compound & space group & system & theory & result & experiment \\
\hline
ThN2H2 & P21/m, no. 11 & (2 0 -1) surface plane & r²SCAN+rVV10 & surface energy 0.62 J m-2 & - \\
cubic Mg2Sn & - & (1 1 1) surface plane & DFT (r2SCAN) & ionization potential (IP) 3.40 eV & - \\
GdPd3P & P4/nmm & - & DFT (r2SCAN) & ΔHf -0.93 eV atom⁻¹ & - \\
Ge: germanium with 2 N and 1 Si added, in charge state +2, structure 14f928 & - & - & our DFT code (PBEsol) & E_rel (start = 0) -3.61 eV & - \\
Y2NiSi2 & C2/m, no. 12 & - & DFT (r2SCAN) & ΔHf -0.86 eV atom⁻¹ & - \\
chrysoberyl (BeAl2O4) & - & - & DFT (r2SCAN) & ΔHf -3.24 eV atom⁻¹ & formation enthalpy = -2301 kJ/mol (298 K) \\
CsLi3Pt6 & P-62m & - & DFT (r2SCAN) & surface energy γ of the lowest-energy face in its most stable termination 0.19 J m-2; work function Φ for the most stable facet and termination 2.07 eV & - \\
MoS2: monolayer MoS2 with 2 C and 1 O added, and 2 S removed, structure 4cab3f & - & - & DFT (r2SCAN) & E_rel (start = 0) -2.07 eV & - \\
Ga2HfI6 & P21/c, no. 14 & - & r²SCAN+rVV10 & volume per atom 36.5 Å^3/atom & - \\
GeIrS & Pca21, no. 29 & (1 1 0) surface plane & r²SCAN+rVV10 & surface energy 1.07 J m-2 & - \\
SrAl4 & I4/mmm, no. 139 & (1 0 0) surface plane & r²SCAN+rVV10 & work function Φ 3.72 eV & SrAl4 (body-centred tetragonal, I4/mmm): work function = 3.05 eV (film, (001) face, UPS secondary electron cutoff) \\
BP, doped with 10^18.55 cm⁻³ Be, grown at 1100 °C with anion share 0.1 & - & - & VASP (PBEsol) & log₁₀ of the hole density in cm⁻³ 18.33; log10 of the solubility limit in cm⁻³ 19.69; chemical potential excess over saturation -0.466 eV & - \\
Rb2Pd3Sb & R-3m, no. 166 & - & DFT (r2SCAN) & crystallographic density Dx 7.34 g/cm3; decomposition energy (negative if stable) 69 meV atom⁻¹; cohesive energy 2.99 eV atom⁻¹; electronic DOS g(EF) 0.27 per eV per atom & - \\
SrOsO5 & P21/c, no. 14 & gap: G0W0 & the Bethe-Salpeter equation (on r²SCAN's bands, from G0W0's gap) & calculated lowest dipole-allowed excitonic transition energy (using the G_0W_0 gap) 2.56 eV & - \\
defect complex of a threefold-coordinated vacancy and an adjacent titanium impurity in HfO2 at Δμ(O) = −4.15 eV & - & - & VASP (PBEsol, Makov-Payne) & thermal ionization energy of the first trapped electron 1.45 eV; E_relax for the first trapped electron 0.955 eV; Eb 0.485 eV & - \\
Li5SiN3 & C2/m, no. 12 & - & evGW0 from PBE & evGW0 direct band gap 4.38 eV & - \\
LaOI & P4/nmm, no. 129 & - & r²SCAN+D4 & volume per atom 26.8 Å^3/atom & volume = 26.12 Å³/atom (diffraction) \\
CdSiP2 & I-42d, no. 122 & (1 1 0) surface plane & HSE06, with the vacuum from r²SCAN+rVV10 & IP (HSE06) 5.80 eV; EA (HSE06) 3.83 eV & - \\
LuTeBr & Pmmn, no. 59 & - & r²SCAN+D4 & ΔHf -1.77 eV atom⁻¹ & - \\
Ba2La4Rh11 & P-3m1, no. 164 & (0001) surface plane & DFT (PBE) & surface energy 0.21 J m-2 & - \\
CH2-bridged silicon dimer terminated by H2N (left) and NH2 (right) at a strain of −1% & - & - & VASP (PBE, initial state) & core-level shift (CLS) of N 1s 0.16 eV; Si 2p CLS (right atom) 0.19 eV & - \\
B2 LaTe & - & (1 1 0) surface plane & DFT (PBE) & surface energy 0.52 J m-2 & - \\
Hg2NBr & P63/mmc, no. 194 & - & r²SCAN+rVV10 & net magnetization 0.00 μ_B/atom & - \\
YTaC2 & Pnma, no. 62 & - & DFT (r2SCAN) & volume per atom 13.9 Å^3/atom & - \\
Ba4Zn2SiSb3 & Cm, no. 8 & (1 0 0) surface plane & RPBE & dissociative adsorption barrier of gas-phase NH3 (RPBE) 0.56 eV; RPBE energy barrier for NH3 dissociation from the molecularly adsorbed state 0.99 eV; ETS for NH3 dissociation in RPBE 0.56 eV; non-dissociative NH3 adsorption energy with the RPBE functional -0.43 eV; DFT-RPBE energy of side-by-side NH3 dissociation products -0.59 eV & - \\
Ba7V4O17 & R-3m & - & DFT (r2SCAN) & volume per atom 18.2 Å^3/atom & - \\
alpha-alane (AlH3) & - & - & DFT (r2SCAN) & ΔHf -0.07 eV atom⁻¹ & formation enthalpy = -11.4 kJ/mol, or -0.02954 eV/atom (powder, calorimetry) \\
TiNF & R-3m & (0001) surface & HSE06, with the vacuum from r²SCAN+rVV10 & IP (HSE06) 7.90 eV; EA (HSE06) 5.29 eV & - \\
Ba2Pd2In & Fdd2, no. 43 & (1 1 1) surface plane, different surface termination & DFT (r2SCAN) & surface energy 0.64 J m-2 & - \\
Cs2LiScCl6 & P-3m1 & - & hybrid DFT (HSE06) & calculated smallest direct gap 5.47 eV & - \\
LiLu2CCl2 & P-3m1, no. 164 & - & DFT (r2SCAN) & ΔHf -1.55 eV atom⁻¹ & - \\
BaCuAu & P-6m2, no. 187 & - & DFT (PBE) & net magnetization 0.00 μ_B/atom & - \\